formula & symmetry & theory & remark & result & measured \\
\hline
Ba2Cu3O4Cl2 & I4/mmm & r2SCAN+rVV10 & - & maximum on-site magnetic moment 0.64 μ_B; μ_0M_s 0.00 T; magnetic energy difference ΔE = E$_{other}$ − E$_{FM}$ (lowest-energy other order) -53 meV per magnetic atom & ordered moment = 0.58 μB (for Cu, 5 K, neutron powder diffraction) \\
Li$_{2}$MgMnF$_{6}$ (lithium magnesium manganese fluoride) & R3 & r2SCAN+U & the magnetic order is undecided & maximum on-site magnetic moment 4.23 μ_B; μ_0M_s 0.56 T; magnetic energy difference ΔE = E$_{other}$ − E$_{FM}$ (lowest-energy other order) 0.0 meV per magnetic atom & - \\
Mg3FeO4 & C2/m & r2SCAN+U & - & maximum on-site magnetic moment 3.42 μ_B; μ_0M_s 0.00 T; magnetic energy difference ΔE = E$_{other}$ − E$_{FM}$ (lowest-energy other order) -14 meV per magnetic atom & - \\
TiVO$_{4}$ (titanium vanadium oxide) & I4$_{1}$md & r2SCAN+U & the magnetic order is undecided & maximum on-site magnetic moment 0.82 μ_B; μ_0M_s 0.19 T; magnetic energy difference ΔE = E$_{other}$ − E$_{FM}$ (lowest-energy other order) 1 meV per magnetic atom & - \\
KMn6O12 & P-1 & r2SCAN+U & the magnetic order is undecided & maximum on-site magnetic moment 3.33 μ_B; μ_0M_s 0.53 T; magnetic energy difference ΔE = E$_{other}$ − E$_{FM}$ (lowest-energy other order) 0.0 meV per magnetic atom & - \\
intermetallic Gd$_{5}$Rh$_{3}$ & P6$_{3}$/mcm & r2SCAN & - & maximum on-site magnetic moment 7.17 μ_B; μ_0M_s 2.26 T; modulus of the electron spin polarization P(E$_{F}$) 37 %; magnetic energy difference ΔE = E$_{other}$ − E$_{FM}$ (lowest-energy other order) 6 meV per magnetic atom & - \\
lithium iron(III) oxide & P$\bar{6}$m2 & r2SCAN+U & - & maximum on-site magnetic moment 3.84 μ_B; μ_0M_s 0.00 T; magnetic energy difference ΔE = E$_{other}$ − E$_{FM}$ (lowest-energy other order) -265 meV per magnetic atom & LiFeO2 (tetragonal, I41/amd): ordered moment = 4.5 μB (for Fe, 77 K) \\
TlMnO(OH)$_{3}$ & P$\bar{1}$ & r2SCAN+U+rVV10 & - & maximum on-site magnetic moment 2.42 μ_B; μ_0M_s 0.00 T; magnetic energy difference ΔE = E$_{other}$ − E$_{FM}$ (lowest-energy other order) -80.6 meV per magnetic atom & - \\
FeRh3 & P63/mmc & r2SCAN & - & maximum on-site magnetic moment 3.36 μ_B; μ_0M_s 0.00 T; modulus of the electron spin polarization P(E$_{F}$) 0.0 %; magnetic energy difference ΔE = E$_{other}$ − E$_{FM}$ (lowest-energy other order) -73.5 meV per magnetic atom & - \\
GdLu$_{5}$Al$_{2}$C$_{2}$ (gadolinium lutetium aluminum carbide) & P4/mmm & r2SCAN & - & maximum on-site magnetic moment 6.96 μ_B; μ_0M_s 0.00 T; modulus of the electron spin polarization P(E$_{F}$) 0.0 %; magnetic energy difference ΔE = E$_{other}$ − E$_{FM}$ (lowest-energy other order) -9 meV per magnetic atom & - \\
Sm$_{4}$Fe$_{3}$TiO$_{12}$ (samarium iron titanium oxide) & P$\bar{1}$ & HSE06 & 4f moments left out & maximum on-site magnetic moment 4.00 μ_B; μ_0M_s 0.20 T; magnetic energy difference ΔE = E$_{other}$ − E$_{FM}$ (lowest-energy other order) -119 meV per magnetic atom & - \\
LiFe$_{2}$OCl$_{5}$ & Cm & r2SCAN+U+rVV10 & - & maximum on-site magnetic moment 3.59 μ_B; μ_0M_s 0.00 T; magnetic energy difference ΔE = E$_{other}$ − E$_{FM}$ (lowest-energy other order) -193.2 meV per magnetic atom & - \\